Simulation summary

Mn3PSe8 (R-3m)
functional: r2SCAN+rVV10
ratio of bulk modulus to shear modulus: 1.63
v_l: 3.56 km s⁻¹
shear sound velocity: 2.07 km s⁻¹
mean sound velocity v_m: 2.29 km s⁻¹
Debye temperature (Θ_D): 246 K
glass limit of κ_lat: 0.55 W/(m K)

As2 Au4 Ca1 (No. 166)
functional: r2SCAN meta-GGA
remark: metallic, and in good metals electrons carry most of the heat
ratio of bulk modulus to shear modulus: 5.98
v_l: 2.82 km s⁻¹
shear sound velocity: 1.04 km s⁻¹
mean sound velocity v_m: 1.18 km s⁻¹
Debye temperature (Θ_D): 130 K
glass limit of κ_lat: 0.37 W/(m K)

perovskite rubidium cobalt fluoride
functional: r2SCAN+U
ratio of bulk modulus to shear modulus: 1.96
v_l: 5.35 km s⁻¹
shear sound velocity: 2.95 km s⁻¹
mean sound velocity v_m: 3.28 km s⁻¹
Debye temperature (Θ_D): 405 K
glass limit of κ_lat: 1.1 W/(m K)
expt.: longitudinal speed of sound = 5.286 km/s (perovskite (cubic), 295 K, Hill average from single-crystal constants, ultrasonic pulse), transverse speed of sound = 2.888 km/s (cubic perovskite, 295 K, Hill average of single-crystal elastic constants, ultrasonic pulse), Debye temperature = 397 K (295 K, from elastic constants, VRH average of room-temperature elastic constants of Rousseau et al.)

Mo1 Ru3 Sc2 (No. 65)
functional: r2SCAN meta-GGA
remark: metallic, and in good metals electrons carry most of the heat
ratio of bulk modulus to shear modulus: 2.04
v_l: 6.00 km s⁻¹
shear sound velocity: 3.27 km s⁻¹
mean sound velocity v_m: 3.64 km s⁻¹
Debye temperature (Θ_D): 433 K
glass limit of κ_lat: 1.1 W/(m K)

Ca5 Ga2 Sb6 (No. 55)
functional: r2SCAN+rVV10
ratio of bulk modulus to shear modulus: 1.62
v_l: 4.10 km s⁻¹
shear sound velocity: 2.39 km s⁻¹
mean sound velocity v_m: 2.65 km s⁻¹
Debye temperature (Θ_D): 257 K
glass limit of κ_lat: 0.53 W/(m K)

Y2Ni2In (P4/mbm)
functional: r2SCAN meta-GGA
remark: metallic, and in good metals electrons carry most of the heat
ratio of bulk modulus to shear modulus: 2.27
v_l: 4.50 km s⁻¹
shear sound velocity: 2.37 km s⁻¹
mean sound velocity v_m: 2.65 km s⁻¹
Debye temperature (Θ_D): 291 K
glass limit of κ_lat: 0.70 W/(m K)

Ba1 Ga1 Ir2 Sn1 (No. 129)
functional: r2SCAN meta-GGA
remark: metallic, and in good metals electrons carry most of the heat
ratio of bulk modulus to shear modulus: 2.80
v_l: 3.83 km s⁻¹
shear sound velocity: 1.88 km s⁻¹
mean sound velocity v_m: 2.11 km s⁻¹
Debye temperature (Θ_D): 225 K
glass limit of κ_lat: 0.54 W/(m K)

Y3MgAl8 (R3m)
functional: r2SCAN meta-GGA
remark: metallic, and in good metals electrons carry most of the heat
ratio of bulk modulus to shear modulus: 1.88
v_l: 6.24 km s⁻¹
shear sound velocity: 3.48 km s⁻¹
mean sound velocity v_m: 3.88 km s⁻¹
Debye temperature (Θ_D): 427 K
glass limit of κ_lat: 1.0 W/(m K)